Simulation summary

## tetragonal PtSe (P4₂/mmc)
HSE06 results
theoretical bandgap: 0.9 eV

## cubic SnPtTe (P2₁3)
r²SCAN results
theoretical bandgap: 0.2 eV

## tetragonal Ba₅Sb₂O₂ (P4/mmm)
HSE06 results
theoretical bandgap: 0.9 eV

## palmierite-type Nb₂Ba₃O₈ (R3̄m)
HSE06 results
theoretical bandgap: 6.1 eV

## olivine Mn₂GeS₄
r²SCAN results
theoretical bandgap: 1.1 eV

## monoclinic InAgI₄ (P2/c)
HSE06 results
theoretical bandgap: 1.1 eV

## orthorhombic MgSb₂O₆ (Pbcn)
HSE06 results
theoretical bandgap: 2.6 eV
expt.: MgSb2O6 (P42/mnm): band gap = 4.05 eV (powder, UV-vis diffuse reflectance)

## cubic Ni₆Sc₂B (Fm3̄m)
r²SCAN results
theoretical bandgap: 0.0 eV

## monoclinic Ba₂CaB₂O₆ (C2/m)
HSE06 results
theoretical bandgap: 5.9 eV

## SiF4 (I-43m)
HSE06 results
theoretical bandgap: 10.3 eV

## orthorhombic MgNaH₃ (Pnma)
HSE06 results
theoretical bandgap: 4.6 eV

## trigonal Y₂O₂Se (P3̄m1)
r²SCAN results
theoretical bandgap: 2.6 eV

## orthorhombic GaZnAsS (Pmn2₁)
HSE06 results
theoretical bandgap: 2.0 eV

## Cs2TlAgF6 (Fm-3m)
HSE06 results
theoretical bandgap: 2.3 eV

## rhombohedral LiGeCl₃ (R3c)
HSE06 results
theoretical bandgap: 4.8 eV

## Ag2InAlTe4 (I-4)
HSE06 results
theoretical bandgap: 1.5 eV